DFT results

## IrPd3Ge2Si2 [P4mm, No. 99]
PET-OMat-S (machine-learned potential) results
wavenumber of the lowest-lying optical phonon at the Brillouin zone centre (negative if imaginary): 70.86 cm⁻¹

## TiCuNiGa intermetallic [F-43m, No. 216]
r²SCAN results
atomic volume: 12.8 Å³ per atom

## copper zinc germanium sulfide (Cu2ZnGeS4) [P-42m, No. 111]
PET-OMAD-S (machine-learned potential) results
remark: without LO-TO splitting
ω_max(Γ): 343 cm⁻¹

## hexachlorobenzene (C6Cl6) [P2_1/c, No. 14]
HSE06+D3 results
distance from carbon to the closest atom in its first coordination shell: 1.397 Å
longest C bond length in the first coordination shell: 1.397 Å

## silver cyanide (AgCN) [P6mm, No. 183]
r²SCAN results
direction-averaged hole mass m_h (harmonic mean): 1.410 m_0

## gallium cobalt fluoride (GaCoF6) [R-3, No. 148], under uniaxial strain of +0.75% in the [0001] direction
PBEsol+DMFT results
highest long-lived on-site d-electron moment in the paramagnetic (PM) phase: 3.820 μ_B
largest unscreened (instantaneous) d-shell local moment: 3.841 μ_B

## Sc9Al3SO2 [P-3m1, No. 164], lattice fixed to that of Y9Al3SO2
PBEsol results
calculated energy gap: 0.00 eV

## Co2Ag3Al3 [P4/mmm]
PBEsol results
heat of formation: -0.09 eV per atom

## MgZnSiAl2 [I4mm, No. 107]
HSE06 results
mean density of states in a window of roughly ±0.2 eV centred on E_F: 0.267 states/eV per atom

## Pb2ZrTiO6 [Pmm2], +0.75% biaxial strain in the (001) plane
PBEsol results
wavenumber of the lowest-lying optical phonon at the Brillouin zone centre (negative if imaginary): -57.45 cm⁻¹
⟨ε_∞⟩: 6.566
n_∞ (orientational average): 2.562
measured: PbZr0.5Ti0.5O3 (alloy, P4mm): refractive index = 2.54 (film, ellipsometry at 633 nm); PbZr0.5Ti0.5O3 (perovskite, P4mm): electronic permittivity = 5.64 (film, spectroscopic ellipsometry)

## TiV4Nb [F-43m]
PET-OMat-S (machine-learned potential) results
elastic stiffness coefficient c11: 162.4 GPa
elastic stiffness coefficient c12: 143.4 GPa
elastic stiffness coefficient c44: 0.02 GPa

## MnAu4Mg3 intermetallic [I4/mmm, No. 139]
LDA results
magnetic moment: 0.50 μB per atom

## scandium indium germanide (Sc5In4Ge) [P4/mmm, No. 123], +1.5% equibiaxial strain in (110)
PBEsol results
mean density of states in a window of roughly ±0.2 eV centred on E_F: 1.090 states/eV per atom
E(ε) − E(0): 3.422 meV per atom
⟨σ_∥⟩ (tension positive): 1.865 GPa

## rubidium beryllium arsenide (RbBeAs) [P6_3/mmc, No. 194]
mBEEF results
atomic volume: 24.6 Å³ per atom

## barium silver gold antimonide (Ba2AgAu4Sb3) [P-4m2, No. 115]
r²SCAN results
unit cell dimension a: 4.849 Å
lattice parameter c: 11.06 Å
calculated density: 9.809 g/cm^3
mean distance to the closest neighbouring atom: 2.932 Å
distance from silver to the closest atom in its first coordination shell: 2.790 Å
longest Ag bond length in the first coordination shell: 2.790 Å

## barium strontium titanium oxide (Ba2SrTi3O9) [Cm, No. 8]
r²SCAN results
remark: doubtful
direction-averaged hole mass m_h (harmonic mean): 1.216 m_0